DFT results

1. Ta3P (P42/nbc): optB88-vdW//rev-vdW-DF2 (remark: not checked against measurements) formation enthalpy (from solid Ta and black phosphorus) -0.56 eV/atom
2. ScI3 (R-3, no. 148): optB88-vdW//rev-vdW-DF2 (remark: not checked against measurements) formation enthalpy (from solid Sc and I₂ gas) -1.66 eV/atom
3. hexagonal NbB2: rev-vdW-DF2 (remark: not checked against measurements) formation enthalpy -0.73 eV/atom [experimental value: formation enthalpy -180 kJ/mol, or -0.622 eV per atom (give or take 0.016, one of five measurements, from −0.60 to −0.85 eV, at 298 K)]
4. TaB2 (P6/mmm, no. 191): optB86b-vdW on r2SCAN geometries formation enthalpy -0.66 eV/atom [experimental value: formation enthalpy -189 kJ/mol, or -0.652 eV per atom (at 298 K, by fluorine bomb calorimetry)]